Simulation summary

Ba2PbOsO6 [Fm-3m] (at 3 GPa) was studied in HSE03, where its calculated VBM–CBM gap equals 0.00 eV. Within DFT (r2SCAN), YLuTa₂O₈ [C2, No. 5] (+2.4% equibiaxial strain in (001), other strain components zero) is found to have a directionally averaged hole effective mass (harmonic mean) of 1.833 m0 and an avg. in-plane stress (+ = tension) of 7.496 GPa. Within DFT (r2SCAN), Ca₂VOF₆ [Cc, No. 9] is found to have a largest local spin magnetic moment μ_spin of 1.040 μB. Within CHGNet 0.3.0 (machine-learned potential), t-Te (biaxially strained by +1% in the (0001) plane) (remark: doubtful: it relaxed to a cell whose proportions differ from the given one's by over 8%; without LO-TO splitting) is found to have a highest optical phonon frequency at Γ of 137 cm⁻¹. As measured, unstrained Te (P3221) has a highest zone-centre phonon of 141 cm⁻¹ (Raman at room temperature). Within DFT-PBE, YCd₄SbO₄ [P4/mmm, No. 123] is found to have a crystal density of 6.513 g/cm^3, an avg. NN distance rNN of 2.341 Å, a cell length a of 4.745 Å, a cell parameter along the c axis of 8.203 Å and an average of the 8 shortest interatomic distances from the Sb site of 2.983 Å. Within HSE06@PBE, Zn₂AsBr [P2, No. 3] (biaxially strained by -0.8% in the (001) plane) is found to have a calculated minimum direct band gap of 1.221 eV. Within DFT-PBE, Sc₂AlBN₄ [Pm, No. 6] (keeping the Ga₂AlBN₄ lattice) is found to have a CBM effective mass of 1.05 m0. Within PET-OMat-S (machine-learned potential), ordered Sn₀.₂Ge₀.₈Te [Cm, No. 8] (biaxially strained by +1.2% in the (001) plane) is found to have a volume per atom of 29.8 Å^3/atom.